χ-phase Re24Ti5: calculated and measured properties

### Lattice constant a
| source | value | notes |
|---|---|---|
| DFT-PBEsol | 9.554 Å | calculated |
| expt. | 9.587 Å | A12 |
| expt. | 9.606 Å | diffraction |

### Band gap
| source | value | notes |
|---|---|---|
| DFT-r2SCAN | 0.00 eV | calculated |
| expt. | 0 eV | a metal, no gap |

### Volume
| source | value | notes |
|---|---|---|
| DFT-r2SCAN | 15.23 Å³/atom | calculated |
| expt. | 15.28 Å³/atom | diffraction |